Compound  Space group  System  Method  Remark  net magnetization [μB per atom]  expt.
rutile VO2  -  +2.4% biaxial strain in the (001) plane  BLYP  -  0.33  -
CrTiCN  P4/mmm  -3% uniaxial strain along [100], other dimensions held  PW91  not the ground state  0.48  -
MnFe2Co3  #65  -  DFT-PBEsol  -  2.28  -
MoMn3O8  P2/m  -  DFT (LDA)  -  0.28  -
Co2Ni2Al3  #166  +2.4% biaxial strain in the (0001) plane, other dimensions held  DFT-PBE  -  0.31  -
Ag2CdVF8  #82  -  DFT-r2SCAN  -  0.08  -
FeNi  P4/mmm  on the lattice of FePd  DFT-PBE  -  1.75  unstrained Fe0.5Ni0.5 (alloy, Fm-3m): saturation moment per atom 1.69 μB (experimental value quoted from Swartzendruber et al.)
CrAlO2Cl2  #25  -  SCAN  -  0.50  -